At the r²SCAN level, the (100) surface of In5P3Sb2 (I-4m2) (4.3 Å film) shows an IP of 4.9 eV.
At the GGA-PBEsol level, D019 Ti3Ga (P63/mmc, hexagonal) shows a mean atomic volume of 16 Å³ per atom. In the lab, it shows a volume of 16.54 Å³/atom (diffraction).
According to GGA-PBEsol, the (10-10) surface of TaW2N3 (P-62c) (8.7 Å film) has a work function Φ of 4.5 eV.
According to GGA-PBE, In2TeS2 (Imm2, orthorhombic) has a mass per unit volume of 4.514 g/cc, a mean nearest-neighbour (NN) spacing of 2.595 Å, an a-axis length of 4.060 Å, a b of 13.20 Å, a c-axis lattice parameter of 5.784 Å and an average distance between Te and its 2 nearest neighbours of 2.744 Å.
According to GGA-PBEsol, VWMoSi6(100) (Fmm2, orthorhombic) (4.5 Å slab) has a theoretical electronic band gap of 0.0 eV.
At the GGA-PBEsol level, chalcopyrite LiInSe2(110) (6.3 Å slab) shows a mean nearest-neighbour (NN) spacing of 2.506 Å, a slab thickness between the outermost nuclei of 4.522 Å and a shortest interatomic contact of 2.450 Å.
At the DFT-LDA level, a neutral Si vacancy (site 2 of 14) in GeSi14C (P3m1) (48-atom cell) shows an electronic density of states near the Fermi level (within about 0.4 eV) of 0.140 states/eV per atom.
According to GGA-PBE, a sheet of Sc4Se3Te3 has an IP of 5.5 eV.
According to DFT-LDA, ZnWO4 (C2/c) has a theoretical electronic band gap of 2.8 eV.
At the r²SCAN level, a Ge_Al center (site 3 of 3) in ZrAl3 (C2/m, monoclinic) (substitution level 1/24) shows a ΔE_sub of 0.3 eV.
According to SCAN, ZB GaAs(110) (10.2 Å slab) has an IP of 5.2 eV. Measurements on it find an ionisation energy of 5.49 eV ((110) face, photothreshold).
According to BLYP, the (001) surface of Cu2NiSn (Cmcm) (8.7 Å film) has a work function Φ of 4.1 eV.
At the GGA-PBEsol level, MgCdZn2S4(11-20) (P3m1, trigonal) (3.9 Å slab) shows a surface energy per unit area of 0.4 J/m^2.
According to revPBE+D3(BJ), InBAlAs3(100) (Imm2, orthorhombic) (5.7 Å slab) has a theoretical electronic band gap of 0.0 eV.
At the PBEsol+D3(BJ) level, an As_P^{×} center in Al3PAs2 (P3m1, trigonal) (24-atom supercell) shows a theoretical largest energy gap near the Fermi level of 1.208 eV and a theoretical HOMO-LUMO gap of 1.208 eV.
According to GGA-PBE, Al2O3 (R-3) has an a-axis length of 4.850 Å and a c-axis lattice parameter of 13.56 Å.
At the r²SCAN level, a Hg_Al center (site 1 of 4) in GaAl2Sb3 (P3m1, trigonal) (x_Hg = 6.25%) shows an a-axis length of 4.347 Å, a c-axis lattice parameter of 21.61 Å, an average of the 4 shortest interatomic distances from the doping site of 2.779 Å and a per-atom volume change ΔV/V0 of 0.487 %.
According to PBE+D3, a Bi_Sn center (site 1 of 2) in Sn2Pb3Ge5 (R3m, rhombohedral) (x_Bi = 25%) has an electronic density of states near the Fermi level (within about 0.4 eV) of 0.216 states/eV per atom.
According to GGA-PBEsol, a V_In^{×} center (next to 3 As and 1 P) in CuPt-ordered In2PAs (vs. pure elements, 28 atoms/cell) has an energy of formation of 3.4 eV.
At the r²SCAN level, a Cd_Y center (6-fold site) in Y4As2S3 (P-6m2, hexagonal) (substitution level 1/12) shows a ΔE_sub of 4.7 eV.
At the DFT-LDA level, CuO(10-10) (P63mc, hexagonal) (10.8 Å slab) shows a theoretical electronic band gap of 0.0 eV.
At the MACE-MPA-0 (machine-learned potential) level, TiAl3O6 (R3, rhombohedral) shows a bulk modulus K of 215 GPa.
At the PBE0@PBE level, Li2AgBr3(010) (C2/m, monoclinic) (6.0 Å slab) shows an electron affinity (EA) of 2.6 eV.
According to GGA-PBE, Si4Ge3C (P-43m) has an electronic density of states near the Fermi level (within about 0.4 eV) of 0.096 states/eV per atom, an isotropic shear modulus μ (Hill approximation) of 64.79 GPa, an E_Hill of 157.3 GPa, an energy relative to the composition-weighted average of SiGe and SiC in their F-43m forms of 268.6 meV per atom, a Voigt-Reuss-Hill Poisson ratio ν_VRH of 0.214 and a theoretical Vickers hardness (Hv, empirical model) of 9.784 GPa.